First-principles data

* CdZn₃Sr₂O₆ (#5): r2SCAN meta-GGA electron band mass 0.28 m_e
* ZnAg₂Sc₃ (#123): DFT (PBEsol) density of states within about 0.2 eV of the Fermi energy 0.881 states/eV per atom, G_Hill 37.83 GPa, aggregate Young's modulus Y (VRH) 99.36 GPa, C11 117.3 GPa, C12 73.13 GPa, C13 75.38 GPa
* MgTe (#216): rev-vdW-DF2 cell volume per atom 33.8 Å³/atom; vs lab value: MgTe (P63mc): volume = 32.42 Å³/atom (diffraction)
* Mg2La2Pd (I4/mmm), +1.5% biaxial strain in the (001) plane: PET-MAD-S 1.6 (machine-learned potential) cell volume per atom 27.0 Å³/atom
* Ti2Bi (I4/mmm), +3% biaxial strain in the (100) plane: PET-OMat-S (machine-learned potential) cell volume per atom 21.0 Å³/atom
* ZrScP₂ (#166): PET-OMAD-S (machine-learned potential) G_Hill 65.02 GPa, aggregate Young's modulus Y (VRH) 165.2 GPa, C11 203.7 GPa, C12 64.35 GPa, C13 92.96 GPa, C33 172.7 GPa
* Mg₂Fe (#63): SevenNet-0 (machine-learned potential) cell volume per atom 17.3 Å³/atom
* CaMgAgY (F-43m), +1.2% uniaxial strain along [110]: HSE06 hybrid DFT (remark: without LO-TO splitting) maximum zone-center phonon frequency (no LO-TO splitting) 222 cm^-1
* InAgSeTe (#24): DFT (PBEsol) cell volume per atom 30.1 Å³/atom
* L10 CuAu (#123), uniaxially strained by +2% along [100]: PET-OMAD-S (machine-learned potential) cell volume per atom 14.2 Å³/atom; vs lab value: unstrained CuAu (P4/mmm): volume = 14.39 Å³/atom (diffraction)
* ScY₂CuN (#123): PET-OMAD-S (machine-learned potential) cell volume per atom 19.1 Å³/atom
* Mg3Zn3S2Se4 (Cm), +2% uniaxial strain along [010], other dimensions held: r2SCAN meta-GGA lowest optical-branch frequency at the BZ center (negative for an imaginary mode) 55.89 cm^-1
* VBaAsO₆ (#149): PBEsol+U average electronic part of the relative permittivity 4.571, long-wavelength index of refraction (isotropic average) 2.138
* PbSn₂Si (#156), at 4.5 GPa: DFT (PBEsol) density of states within about 0.2 eV of the Fermi energy 0.185 states/eV per atom
* SnAg₅ (#5), biaxially strained by -3% in the (100) plane: PET-MAD-S 1.6 (machine-learned potential) strain energy E_s 11.83 meV/atom, avg. in-plane stress (+ = tension) -3.585 GPa
* Cd₂Na₂SSe₂ (#12): DFT (PBEsol) cell volume per atom 26.2 Å³/atom
* Cu2ZnSiS2Se2 (Fmm2), -2% biaxial strain in the (001) plane: DD-r2SCANH calculated minimum direct band gap 2.261 eV
* Cd₃Mg₂Se₅ (#119), +1% (001) biaxial strain, out-of-plane dimension fixed: DFT (PBEsol) (remark: without LO-TO splitting) maximum zone-center phonon frequency (no LO-TO splitting) 302 cm^-1
* YSc2AlN4 (R-3m), +1.6% biaxial strain in the (10-10) plane: DFT (PBEsol) cell volume per atom 11.5 Å³/atom
* IrSr₂ (#225): DFT-LDA (remark: without LO-TO splitting) maximum zone-center phonon frequency (no LO-TO splitting) 139 cm^-1
* CoTeI (#59), [100] axis strained by +2.4%, remaining dimensions unchanged: PBEsol+DMFT calculated E_g 0.00 eV
* MgI₂ (#186): r2SCAN+D3(BJ) calculated minimum direct band gap 4.447 eV
* Rb2SnZn2Te4 (C2/m): PBEsol+U cell volume per atom 33.0 Å³/atom
* GaAl4Sb5 (Imm2): PET-MAD-S 1.6 (machine-learned potential) enthalpy of formation -0.26 eV atom⁻¹